DFT results

CMgMoNb (P-3m1, No. 164)
functional: GGA-PBEsol
cell volume per atom: 14.9 Å³/atom

Co3MoSi5 (P3m1, No. 156)
functional: r²SCAN
cell volume per atom: 13.1 Å³/atom

BaLiTe3Y (P2_1/m, No. 11)
functional: HSE
cell volume per atom: 33.7 Å³/atom

CoIr2Y2 (Immm, No. 71), external pressure of 15 GPa
functional: WC
cell volume per atom: 17.2 Å³/atom

RuPtCoAl3 (P4mm), +3% biaxial strain in the (001) plane
functional: GGA-PBEsol
cell volume per atom: 13.4 Å³/atom

VRuCoGa (F-43m)
functional: N12
cell volume per atom: 12.5 Å³/atom

C4H8N3O4As (P1, No. 1), external pressure of 0.5 GPa
functional: r2SCAN+D3(BJ)
cell volume per atom: 9.3 Å³/atom

Ge5SnTe6 (P2/m, No. 10)
functional: PET-OMat-S (machine-learned potential)
cell volume per atom: 28.1 Å³/atom

As2Ba4NPZn2 (Pm, No. 6), -1.5% biaxial strain parallel to (001)
functional: SevenNet-l3i5 (machine-learned potential)
cell volume per atom: 29.5 Å³/atom

C3Ge2Sn5 (P3m1, No. 156)
functional: PET-MAD-S 1.6 (machine-learned potential)
cell volume per atom: 20.5 Å³/atom

L10 RhV
functional: optB88-vdW
cell volume per atom: 13.7 Å³/atom
observed: volume = 13.58 Å³/atom (diffraction)

Ag3Sn (P63/mmc)
functional: r²SCAN
cell volume per atom: 18.9 Å³/atom
observed: Ag3Sn (Pmmn): volume = 18.49 Å³/atom (diffraction)

GeSb6S10 (R-3m), -1.5% biaxial strain in the (0001) plane
functional: rev-vdW-DF2
cell volume per atom: 23.4 Å³/atom

magnesium sulphide (MgS) (P4_2/mnm, No. 136)
functional: BEEF-vdW
cell volume per atom: 24.1 Å³/atom
observed: MgS (Fm-3m): volume = 17.61 Å³/atom (diffraction)

BSn3Zr5 (P6_3/mcm, No. 193), +1% uniaxial strain parallel to [1-100]
functional: GGA-PBEsol
cell volume per atom: 20.0 Å³/atom

C7H9NO2Se (P1, No. 1), +2.4% uniaxial strain parallel to [001]
functional: rVV10
cell volume per atom: 10.0 Å³/atom

Cs2H5In (P4/mmm, No. 123)
functional: r²SCAN
cell volume per atom: 22.1 Å³/atom

AsB5P2Sb2 (C2, No. 5)
functional: HSE
cell volume per atom: 14.2 Å³/atom

HfN5Ti4 (I4/mmm, No. 139)
functional: HSE
cell volume per atom: 9.9 Å³/atom

Cs2GeS4SnSr (Cm, No. 8)
functional: r²SCAN
cell volume per atom: 31.0 Å³/atom

Co6TaW (Pmm2, No. 25)
functional: GGA-PBEsol
cell volume per atom: 11.4 Å³/atom

EuPd5 (P6/mmm)
functional: PET-OMat-S (machine-learned potential)
cell volume per atom: 18.7 Å³/atom

S4SrY2 (P2/m, No. 10)
functional: WC
cell volume per atom: 26.2 Å³/atom

RbKMoCl4Br2 (C2), -2.4% uniaxial strain along [001]
functional: r²SCAN
cell volume per atom: 29.3 Å³/atom